Task: estimate the GGA-PBEsol result for rhombohedral Zn3Mg2S4Se [R3m, no. 160].
Answer: directionally averaged hole effective mass (harmonic mean) 0.401 m_0

Task: estimate the r²SCAN+rVV10 result for HfZrCo2As2 [P-4m2].
Answer: directionally averaged hole effective mass (harmonic mean) 1.186 m_0

Q: What does AM05 give for In2HfBr2I4 [C2/m] (remark: doubtful)?
A: The directionally averaged hole effective mass (harmonic mean) is 0.857 m_0.

Q: What does GGA-PBEsol give for YAlO3 [R32] (remark: doubtful)?
A: The directionally averaged hole effective mass (harmonic mean) is 1.685 m_0.

Task: estimate the GGA-PBEsol result for monoclinic AcLaLi4KCsAs4 [Cm, no. 8].
Answer: directionally averaged hole effective mass (harmonic mean) 0.353 m_0, isotropic shear modulus μ (Hill approximation) 22.24 GPa, aggregate Young's modulus Y (VRH) 53.72 GPa, highest Γ-point phonon frequency of the simulation cell 385.3 1/cm, ΔH_mix relative to K2Li4LaAcAs4 (C2/m) and Cs2Li4LaAcAs4 (C2/m) 7.680 meV/atom and Poisson's ratio from the Hill-averaged bulk and shear moduli 0.208

Q: What does GGA-PBEsol give for cubic AuNa2Br [Fm-3m, no. 225]?
A: The directionally averaged hole effective mass (harmonic mean) is 0.310 m_0, the isotropic shear modulus μ (Hill approximation) is 10.35 GPa, the aggregate Young's modulus Y (VRH) is 27.23 GPa, the second-order elastic constant C11 is 55.46 GPa and the second-order elastic constant C12 is 9.27 GPa.

Q: What does r²SCAN give for rhombohedral ScAuO2 [R-3m, no. 166] (remark: doubtful)?
A: The directionally averaged hole effective mass (harmonic mean) is 0.405 m_0.

Task: estimate the r²SCAN+D4 result for tetragonal AuLaO [P4/nmm, no. 129].
Answer: directionally averaged hole effective mass (harmonic mean) 0.539 m_0

Task: estimate the r²SCAN result for cubic YSrBaAsO6 [F-43m, no. 216] (remark: doubtful).
Answer: directionally averaged hole effective mass (harmonic mean) 1.414 m_0

Q: What does r²SCAN give for rhombohedral SrLi4As2 [R-3m, no. 166]?
A: The directionally averaged hole effective mass (harmonic mean) is 0.389 m_0.

Q: What does vdW-DF-C09 give for monoclinic CdZn2MgS3Se [Cm, no. 8]?
A: The directionally averaged hole effective mass (harmonic mean) is 0.390 m_0 and the ΔH_mix relative to MgCd3S3Se (Cm) and MgZn3S3Se (Cm) is 6.168 meV/atom.

Task: estimate the GGA-PBEsol result for rhombohedral SnZn2SiO6 [R3, no. 146].
Answer: directionally averaged hole effective mass (harmonic mean) 2.109 m_0, isotropic shear modulus μ (Hill approximation) 46.01 GPa, aggregate Young's modulus Y (VRH) 126.2 GPa, second-order elastic constant C11 338.9 GPa and second-order elastic constant C12 150.9 GPa

Q: What does HSE give for monoclinic Mg2Ca4Te5S [C2/m, no. 12]?
A: The directionally averaged hole effective mass (harmonic mean) is 0.391 m_0, the isotropic shear modulus μ (Hill approximation) is 27.27 GPa, the aggregate Young's modulus Y (VRH) is 67.51 GPa, the highest Γ-point phonon frequency of the simulation cell is 254.4 1/cm, the Poisson's ratio from the Hill-averaged bulk and shear moduli is 0.238 and the polycrystalline longitudinal sound velocity is 4.345 km/s.

Q: What does GGA-PBEsol give for monoclinic ordered MgSe0.75Te0.25 [Cm, no. 8] (remark: doubtful)?
A: The directionally averaged hole effective mass (harmonic mean) is 0.566 m_0.

Q: What does mBJ give for NaLi2ScP2 [P-3m1]?
A: The directionally averaged hole effective mass (harmonic mean) is 0.446 m_0.

Q: What does optB86b-vdW give for monoclinic Rb2H2Te [C2/c, no. 15] (remark: doubtful)?
A: The directionally averaged hole effective mass (harmonic mean) is 3.110 m_0.

Task: estimate the r²SCAN+D3(BJ) result for cubic AgCaSb [F-43m, no. 216] (remark: doubtful: the gap is so narrow that the bands may be inverted).
Answer: directionally averaged hole effective mass (harmonic mean) 0.094 m_0
Experimentally, AgCaSb (Pnma) has a hole mass of 0.5 m_e (polycrystal, 323 K, Seebeck and Hall data).

Task: estimate the SCAN+rVV10 result for Ga4SeS3 [Cm].
Answer: directionally averaged hole effective mass (harmonic mean) 0.399 m_0

Task: estimate the r²SCAN result for rhombohedral HfGaInMgO6 [R3, no. 146].
Answer: directionally averaged hole effective mass (harmonic mean) 2.443 m_0, highest Γ-point phonon frequency of the simulation cell 679.0 1/cm and ΔH_mix relative to MgGa2HfO6 (R3) and MgIn2HfO6 (R3) 14.50 meV/atom

Q: What does TASK give for rhombohedral Zn2Be2CdSe5 [R3m, no. 160]?
A: The directionally averaged hole effective mass (harmonic mean) is 0.585 m_0.

Task: estimate the GGA-PBEsol result for rhombohedral SrBaK2I6 [R3, no. 146].
Answer: directionally averaged hole effective mass (harmonic mean) 0.930 m_0, isotropic shear modulus μ (Hill approximation) 3.52 GPa, aggregate Young's modulus Y (VRH) 9.70 GPa, second-order elastic constant C11 19.41 GPa and second-order elastic constant C12 13.11 GPa

Task: estimate the r²SCAN+D3(BJ)-ATM result for trigonal BiBaSbO6 [P312, no. 149] (remark: doubtful).
Answer: directionally averaged hole effective mass (harmonic mean) 5.141 m_0

Q: What does r²SCAN+D3(BJ) give for orthorhombic Hg4Br3Cl3I2 [Fmm2, no. 42] (remark: doubtful)?
A: The directionally averaged hole effective mass (harmonic mean) is 0.849 m_0.

Q: What does PBEsol+D3 give for monoclinic SiC3N4 [Pm, no. 6]?
A: The directionally averaged hole effective mass (harmonic mean) is 0.710 m_0.